DFT results

* trigonal Cd3SeTe2 (P3m1): AM05 computed bandgap 0.3 eV
* CaPbSn2O6 (Pmm2), on the lattice of CaPbZr2O6: mBJ computed bandgap 2.2 eV
* tetragonal PtMo (P4/mmm), using the CoPt cell parameters: PBEsol computed bandgap 0.0 eV
* trigonal NbLiO3, starting from the monoclinic Cc structure: HSE06@PBE computed bandgap 5.5 eV; vs experiment: band gap = 3.76 eV (powder, diffuse reflectance)
* trigonal ordered Ga0.5Al0.5Sb (P3m1): PBEsol computed bandgap 0.4 eV
* monoclinic Ga2Al2P3As (Pm), at a pressure of 0.5 GPa: GW (G0W0@PBE) computed bandgap 1.9 eV
* orthorhombic ordered Mg0.75Zn0.25O (Cmmm): HSE06@PBE computed bandgap 5.3 eV
* CrFeNi2P2 (P-62m), -1.5% biaxial strain in the (0001) plane: PBE computed bandgap 0.0 eV
* tetragonal MgNaSb (P4/nmm): PBE+D4 (remark: doubtful: the cell isn't fully relaxed) computed bandgap 1.0 eV
* Sn3HfO8 (R-3): PBE computed bandgap 1.7 eV
* Cu2InGaSe4 (I-4), +2% biaxial strain in the (001) plane: LDA computed bandgap 0.0 eV
* Zr2InS3 (P-3m1), +1.6% biaxial strain in the (10-10) plane: PBE computed bandgap 0.0 eV
* rhombohedral Bi2O2Te (R3m), at a pressure of 8 GPa: LDA computed bandgap 0.2 eV
* Au3SbS3 (R3c): HSE06@PBE computed bandgap 1.4 eV
* tetragonal ordered Hf0.5Zr0.5N (P4/nmm), -3.6% (110) biaxial strain: LDA computed bandgap 0.0 eV
* tetragonal Ti2BaCaO6 (P4/mmm): PBE0 computed bandgap 3.9 eV
* monoclinic ZnCdMgO3 (Cm), uniaxial [001] strain of +3%: SCAN computed bandgap 1.2 eV
* RePdAs (P-62m): PBEsol computed bandgap 0.0 eV
* trigonal GeSi5C6 (P31m): GW (G0W0@PBE) computed bandgap 3.2 eV
* tetragonal HfSiO4 (I-4m2): PBE0@PBE computed bandgap 6.6 eV; vs experiment: HfSiO4 (amorphous): band gap = 6.0 eV
* nitratine (NaNO3): LDA computed bandgap 2.9 eV
* hexagonal Ca2PH (P-6m2), at a pressure of 6 GPa: GW (G0W0@PBE) computed bandgap 2.7 eV
* monoclinic ordered Si0.5Ge0.5 (Cm): HSEsol computed bandgap 1.0 eV; vs experiment: Si0.5Ge0.5 (alloy, amorphous): optical gap = 1.45 eV (film, hydrogenated a-Si,Ge:H, about 50 at.% Ge, glow discharge, Tauc plot)
* hexagonal ordered Cd0.5Zn0.5S (P63mc): PBE0@PBE computed bandgap 3.2 eV